Simulation summary

We ran DFT-PBEsol on GaInSb2 (space group P3m1, trigonal) and found that its volume is 31.6 Å³ per atom.

We ran PET-OMat-S (machine-learned potential) on Co4Ti3ZrSb4 (space group P-43m, cubic) and found that its volume is 17.5 Å³ per atom.

We ran MACE-MPA-0 (machine-learned potential) on half-Heusler SnNiHf and found that its volume is 19.0 Å³ per atom. Experiment gives it a volume of 18.76 Å³/atom (diffraction).

When Ag2Na4SbAs (space group Amm2, orthorhombic) is calculated with DFT-PBE, the volume is 25.2 Å³ per atom.

We ran DFT-PBEsol on Al2CuAg (space group P4mm, tetragonal) and found that its volume is 14.9 Å³ per atom.

When Cd4TeS3 (space group P-43m, cubic) is calculated with DFT-PBE, the volume is 28.4 Å³ per atom.

We ran DFT (LDA) on HfPbS3 (space group Pnma, orthorhombic) and found that its volume is 22.1 Å³ per atom. When it is measured, the volume is 23.40 Å³/atom (diffraction).

We ran PET-OMAD-S (machine-learned potential) on TaTiGe2Si2 (space group C2, monoclinic) and found that its volume is 14.8 Å³ per atom.

We ran PET-MAD-S 1.6 (machine-learned potential) on Nb6CN2 (space group P312, trigonal) and found that its volume is 13.7 Å³ per atom.

We ran MEAM (force field) on PdCo6 (space group C2/m, monoclinic) and found that its volume is 11.8 Å³ per atom.

When Al6AsP2Sb3 (space group P31m, trigonal) is calculated with MACE-MPA-0 (machine-learned potential), the volume is 25.4 Å³ per atom.

We ran PET-OMat-S+D3(BJ) (machine-learned potential) on cubic BAs and found that its volume is 13.6 Å³ per atom. Experiment gives it a volume of 13.63 Å³/atom (diffraction).

When TiHfSi2 (space group Pmc2_1, orthorhombic) is calculated with DFT-PBEsol, the volume is 15.7 Å³ per atom.

We ran PBE+D3 on SrBaH3NO6 (space group P-6, hexagonal) and found that its volume is 12.3 Å³ per atom.

We ran DFT-r2SCAN on Sc2Y2Si3 (space group P-6m2, hexagonal) and found that its volume is 25.4 Å³ per atom.

When Sn4As3 (space group R-3m, rhombohedral) is calculated with DFT-PBE, the volume is 26.1 Å³ per atom. As measured, Sn4As3 (R-3m) has a volume of 24.76 Å³/atom (diffraction).

We ran DFT-PBEsol on AlScGaInO6 (space group R3, rhombohedral) and found that its volume is 10.6 Å³ per atom.

We ran DFT-PBEsol on Cd3ZnS2Se2 (space group Pmm2) and found that its volume is 24.9 Å³ per atom.

We ran PET-OMAD-S (machine-learned potential) on Ga3In3P3SbAs2 (space group Cm, monoclinic) and found that its volume is 24.9 Å³ per atom.

When InBAl8As6Sb4 (space group Pm, monoclinic) is calculated with PET-OMAD-S (machine-learned potential), the volume is 24.7 Å³ per atom.

When Cd2SeS (space group Cm, monoclinic) is calculated with DFT-PBEsol, the volume is 26.5 Å³ per atom.

We ran revPBE on CsRbBrI (space group I4/mmm) and found that its volume is 48.4 Å³ per atom.

We ran DFT-PBE on Cd3SSeTe (space group Imm2) and found that its volume is 30.6 Å³ per atom.

When TiGeSi (space group C2/c, monoclinic) is calculated with DFT-PBE, the volume is 15.2 Å³ per atom.

We ran r2SCAN+D3(BJ) on ZrTe5 (space group Cmcm, orthorhombic) and found that its volume is 33.8 Å³ per atom.

We ran DFT-PBEsol on MoZrTe8 (space group P422, tetragonal) and found that its volume is 28.5 Å³ per atom.

When HfO2 (space group Pbca) is calculated with DFT-r2SCAN, the volume is 11.4 Å³ per atom. Measurements on HfO2 (Pbca) find a volume of 11.04 Å³/atom (diffraction).

We ran DFT-PBE on MgPb4SnSe5S (space group Pm) and found that its volume is 27.9 Å³ per atom.

We ran MACE-MPA-0 (machine-learned potential) on Al2GaScLu4O12 (space group R3, rhombohedral) and found that its volume is 11.7 Å³ per atom.

When Al2GaInN4 (space group Pm, monoclinic) is calculated with PBE+D3(BJ), the volume is 11.9 Å³ per atom.

We ran SevenNet-l3i5+D3(BJ) (machine-learned potential) on GaIn3Se3S (space group Pm, monoclinic) and found that its volume is 27.6 Å³ per atom.

When GeSb2Te4 (space group R3m, rhombohedral) is calculated with rVV10, the volume is 32.8 Å³ per atom.